CuGa5O8 [F-43m] / HSE06 / cell volume per atom 10.3 Å³/atom
Ni14Pt2Si16C [P1], spin-paired calculation / r2SCAN / cell volume per atom 12.3 Å³/atom
Hf2TcFe3 [P63/mmc] / r2SCAN / cell volume per atom 15.0 Å³/atom
Ni5(SeO3)4Br2 [P-1] / r²SCAN+U / cell volume per atom 14.7 Å³/atom; vs observed: volume = 14.56 Å³/atom (293 K, diffraction)
Hf7Zn6 [I4/mmm] / r2SCAN / cell volume per atom 18.1 Å³/atom
Pd8Sn [I4/mmm] / r2SCAN / cell volume per atom 15.4 Å³/atom
Sr7Mg16TiO24 [Fmm2] / r2SCAN / cell volume per atom 12.0 Å³/atom
Hf2ReN2 [I4/mmm] / r2SCAN / cell volume per atom 12.4 Å³/atom